Compound	Symmetry	Case	Method	Cell volume per atom [Å³ per atom]	experiment
NaAgAl₂S₄	No. 82	-1% biaxial strain in the (001) plane	hybrid DFT (HSE06)	22.0	-
Ir₂Si₃	No. 164	-	DFT (r2SCAN)	14.5	-
SnTe3	P4/mmm	-	vdW-DF3-opt1	31.8	-
ordered Ga₀.₂Al₀.₈N	No. 44	-	DFT-PBEsol	10.7	-
SrMgPO₄F	No. 15	-	hybrid DFT (HSE06)	12.3	-
8H-zinc(II) sulfide	-	-2.4% biaxial strain in the (10-10) plane	hybrid DFT (HSE06)	19.4	unstrained ZnS (8-layer polytype, P63mc): volume 19.71 Å³/atom (diffraction)
LaSb₂O₄I	No. 123	-	DFT (r2SCAN)	18.4	-
ZrNiCu	No. 107	-	DFT-PBEsol	14.5	-